Within DFT-PBEsol, TaNb3N4 (R-3m) is found to have an atomic volume of 10.5 Å3/atom.

Within HSE06@PBE, C6Si5Sn (P3m1, no. 156) (-2.4% (0001) biaxial strain) is found to have a computed energy band gap of 1.33 eV.

Within DFT (r2SCAN), YScAl2O6 (yttrium scandium aluminum oxide) (P-3m1, no. 164) (+1.2% (10-10) biaxial strain) is found to have a c-axis length of 11.62 Å, a density of 4.212 g/cm^3, an avg. NN distance rNN of 1.928 Å, a min. Y–1NN distance of 2.227 Å, a d_max from Y to its first coordination shell of 2.236 Å and an out-of-plane strain normal to (10-10) of -1.149 %.

Within DFT-PBEsol, rock-salt titanium(III) nitride (Fm-3m, no. 225) is found to have an atomic volume of 9.3 Å3/atom. Experiment gives it a volume of 9.51 Å³/atom (diffraction).

Within PBE+D3(BJ), WTiSSe3 (P3m1) (-3% biaxial strain in the (0001) plane) is found to have an out-of-plane strain normal to (0001) of 1.470 %.

high-pressure rhombohedral ClKO3 (with the lattice vectors of KO3Br) was studied in GW (G0W0@PBE), where its computed energy band gap equals 8.57 eV. When unstrained ClKO3 (P21/m) is measured, the band gap is 8.0 eV (reflection and photoemission yield spectra).

Al2Ge2O7 (C2/c) was studied in DFT-PBE, where its atomic volume equals 11.9 Å3/atom. As measured, it has a volume of 11.39 Å³/atom (diffraction).

Within DFT (r2SCAN), B2 LaMg is found to have an incompressibility of 35 GPa.

Within DFT (LDA), CoAl3 (Pm-3m) is found to have a lowest zone-centre optic mode frequency (negative when imaginary) of 154.4 1/cm.

Within DFT (r2SCAN), HgOSiSn (R3m, no. 160) is found to have a computed energy band gap of 0.00 eV.

Within DFT-PBE, fcc palladium is found to have a D(E) averaged from about 0.2 eV below to about 0.2 eV above EF of 2.249 states/eV per atom, a mean Fermi speed of 2.794 10⁵ m/s, a Hill-averaged shear modulus GH of 46.21 GPa, an E_Hill of 127.2 GPa, an elastic tensor component C11 of 207.6 GPa and an elastic tensor component C12 of 154.5 GPa. Experimentally, it has a shear modulus of 50 GPa (fcc, 298 K, annealed), a Young's modulus of 117 GPa (99.5% purity), a C11 of 222.13 GPa (single crystal, 293 K, ultrasonic) and a C12 of 176 GPa (cubic, single crystal).

Within DFT-PBE, In3GaAlSb5 (Cm) (-1.5% biaxial strain in the (100) plane) is found to have an E_strained − E_unstrained of 3.994 meV/atom and a mean biaxial stress (tension positive) of -1.261 GPa.

HfMgO6SrTi (Pmmm, no. 47) was studied in MACE-MPA-0 (machine-learned potential), where its atomic volume equals 12.8 Å3/atom.

antimony dioxide (P42/mnm, no. 136) was studied in DFT-PBEsol, where its D(E) averaged from about 0.2 eV below to about 0.2 eV above EF equals 0.323 states/eV per atom.

MgCdF4 (magnesium cadmium fluoride) (Cmmm, no. 65) was studied in DFT-PBE, where its atomic volume equals 13.6 Å3/atom.

Within DFT (r2SCAN), HfZr2Ti3N6 (hafnium zirconium titanium nitride) (Cm, no. 8) (-1.5% (001) biaxial strain) is found to have a d_max from N to its first coordination shell of 2.296 Å and an out-of-plane strain normal to (001) of 0.895 %.

Within DFT (LDA), elemental selenium (C2/m, no. 12) is found to have a mean Fermi speed of 5.816 10⁵ m/s.

Within DFT (r2SCAN), a sheet of Ga4Se3Te3 (on the lattice of Sb4Se3Te3) (remark: doubtful: a control may not isolate what it is meant to, or may not be quite as described) is found to have a mh* (harmonic average over directions) of 0.451 m₀.

Within DFT-PBE, a 2D slab of W2MoS6 (tungsten molybdenum sulfide) (εxx = +4.8%, other strain components zero, x ∥ shortest lattice vector) is found to have a conduction-band effective mass of 0.33 m₀.

Within PBE+D3(BJ), VNbSe4 (vanadium niobium selenide) (P-6m2, no. 187) (with the lattice vectors of VNbS4) is found to have a D(E) averaged from about 0.2 eV below to about 0.2 eV above EF of 0.679 states/eV per atom, a spin polarisation near the Fermi level of -18.38 % and a maximum spin magnetic moment on a single atom of 0.724 Bohr magnetons.

InGa2AlAs4 (indium gallium aluminum arsenide) (Cm, no. 8) was studied in DFT (r2SCAN), where its computed energy band gap equals 0.62 eV.

Within CHGNet 0.3.0 (machine-learned potential), In2GaAlAs4 (indium gallium aluminum arsenide) (Pmm2, no. 25) (sheared by +2.4% between the [100] and [001] axes) is found to have an E_strained − E_unstrained of 0.315 meV/atom and a tangential stress of 0.162 GPa.

TiMoN2 (P-3m1) (on the lattice of ZrMoN2) was studied in DFT (r2SCAN) (remark: doubtful), where its D(E) averaged from about 0.2 eV below to about 0.2 eV above EF equals 0.345 states/eV per atom.

Within DFT (r2SCAN), TiNbN2 (titanium niobium nitride) (P4/mmm, no. 123) is found to have a D(E) averaged from about 0.2 eV below to about 0.2 eV above EF of 0.469 states/eV per atom and a total energy with respect to the Pmm2 structure of -94.63 meV/atom.